Computed values

formula & symmetry & case & method & remark & volume [Å³/atom] & experimental value \\
\hline
ClSbSe & No. 12 & +3% biaxial strain in the (100) plane & HSE06+D3 & - & 29 & - \\
AlLaTe$_{2}$ & No. 6 & -3.6% uniaxial strain along [001] & DFT (r2SCAN) & - & 29 & - \\
Ca5VO6 & C2/m & -2% uniaxial strain along [010] & MACE-MPA-0 (machine-learned potential) & not the ground state & 13 & - \\
CuGaSe$_{2}$ & No. 84 & - & PET-OMAD-S (machine-learned potential) & - & 26 & CuGaSe2 (I-42d): volume = 21.76 Å³/atom (293 K, diffraction) \\
AlGa$_{2}$Zr & No. 123 & - & DFT-PBEsol & - & 17 & - \\
CdHg3O4 & Pm & -2% biaxial strain in the (010) plane & DFT (LDA) & - & 15 & - \\
As$_{2}$PSc$_{6}$Se$_{3}$ & No. 12 & - & SG4 & - & 19 & - \\
NbSbTi & No. 107 & - & hybrid DFT (HSE06) & - & 18 & - \\
O$_{5}$Sn$_{2}$Zn$_{3}$ & No. 160 & - & DFT (r2SCAN) & - & 14 & - \\
InS$_{3}$Si & No. 162 & -0.5% biaxial strain in the (0001) plane & DFT (LDA) & - & 21 & - \\
TlF & P4/nmm & at 0.5 GPa & rVV10 & - & 21 & TlF (P4/nmm) at ambient pressure: volume = 21.91 Å³/atom (diffraction) \\
C40 Si$_{2}$W & - & - & PET-MAD-S 1.6 (machine-learned potential) & - & 13 & Si2W (I4/mmm): volume = 13.48 Å³/atom (diffraction) \\